{"compound": "Cu3VTeS3", "space_group": "R3m", "method": "r2SCAN", "cell volume per atom [Å3/atom]": 20.8}
{"compound": "HfAs2", "space_group": "Pnma", "method": "r2SCAN", "cell volume per atom [Å3/atom]": 18.8}
{"compound": "La4Ga6O15", "space_group": "Ima2", "method": "r2SCAN", "cell volume per atom [Å3/atom]": 13.6, "experimental value": "volume = 13.54 Å³/atom (293 K, diffraction)"}
{"compound": "NaCr3O8", "space_group": "C2/m", "method": "r²SCAN+U", "cell volume per atom [Å3/atom]": 13.1}
{"compound": "Li2PbGeS4", "space_group": "I-42m", "method": "r2SCAN", "cell volume per atom [Å3/atom]": 20.9}
{"compound": "BaGa2As2", "space_group": "P21/c", "method": "r²SCAN+rVV10", "cell volume per atom [Å3/atom]": 25.5, "experimental value": "volume = 25.62 Å³/atom (200 K, diffraction)"}
{"compound": "NH4B3O5", "space_group": "C2/c", "method": "r2SCAN", "cell volume per atom [Å3/atom]": 7.5}
{"compound": "IrP2O7", "space_group": "P-1", "method": "r2SCAN", "cell volume per atom [Å3/atom]": 12.6}